According to PBE0@PBE, the (001) surface of KSbS2 in C2/c, monoclinic (thickness t = 14.6 Å) has an ionization energy of 5.5 eV. At the PW91+U level, the (110) surface of chalcopyrite copper aluminium disulphide in I-42d, tetragonal (thickness t = 7.6 Å) shows an ionization energy of 6.1 eV. At the HSE06@PBE level, the (100) surface of GaAl4As5 in Imm2 (6.1 Å film) shows an ionization energy of 5.7 eV. At the PBE+D3 level, an ultrathin sheet of SnHgSe2 in Cm, monoclinic (N = 4 layers) shows an ionization energy of 5.4 eV. At the DFT (LDA) level, the (11-20) surface of Ga2NAs in P3m1, trigonal (thickness t = 9.0 Å) shows an ionization energy of 4.8 eV. At the DFT-PBE level, the (11-20) surface of KSn2AsBr2 in P-6m2 (8.3 Å film) shows an ionization energy of 4.1 eV. At the DFT-PBEsol level, the (100) surface of LaSi2NbO8 in I-4m2, tetragonal (thickness t = 6.9 Å) shows an ionization energy of 7.2 eV. At the DFT-r2SCAN level, the (100) surface of monoclinic aluminum orthoniobate in C2/m, monoclinic (thickness t = 17.4 Å) shows an ionization energy of 8.0 eV. According to DFT (LDA), a sheet of As2Si3O9 in P63/m (1 layer) has an ionization energy of 6.8 eV. According to PBE0@PBE, the (010) surface of Al5InN6 in C2/m, monoclinic (thickness t = 13.3 Å) has an ionization energy of 5.6 eV. At the DFT-PBE level, the (10-10) surface of wurtzite aluminium antimonide in P63mc, hexagonal (thickness t = 11.4 Å) shows an ionization energy of 4.8 eV. In experiments on AlSb (phase not stated), the ionisation energy is 5.22 eV (photothreshold). According to vdW-DF-cx, the (111) surface of red copper oxide in Pn-3m, cubic (thickness t = 7.3 Å) has an ionization energy of 5.0 eV. In experiments on it, the ionisation energy is 5.54 eV (cuprite, simple cubic, (111) face, 300 K, photoemission with 6 eV laser light).